Simulation summary

| Compound | Space group | Method | Result | observed |
|---|---|---|---|---|
| tetragonal ZnGeAs2 | P-4m2 | DFT (r2SCAN) | volume per atom 23 Å³/atom | ZnGeAs2 (I-42d): volume 22.40 Å³/atom (diffraction) |
| IrSiTe | P21/c | DFT (r2SCAN) | square root of the a-axis mean-square displacement of Ir at 298 K 0.054 Å; r.m.s. amplitude of vibration of iridium parallel to the b axis at 298 K 0.053 Å; rms displacement of Ir along c at 298 K 0.053 Å; square root of the a-axis mean-square displacement of Si at 298 K 0.066 Å; r.m.s. amplitude of vibration of silicon parallel to the b axis at 298 K 0.064 Å; rms displacement of Si along c at 298 K 0.064 Å | - |
| Ca5MnP4 | Cm | DFT (r2SCAN) | average on-site IFC (Ca) 83 N/m; average on-site IFC (Mn) 97 N/m; average on-site IFC (P) 99 N/m | - |
| RbInTe2 | I4/mcm | r²SCAN+rVV10 | average phonon frequency of the Rb atoms 73 1/cm; average phonon frequency of the In atoms 114 1/cm; average phonon frequency of the Te atoms 93 1/cm | - |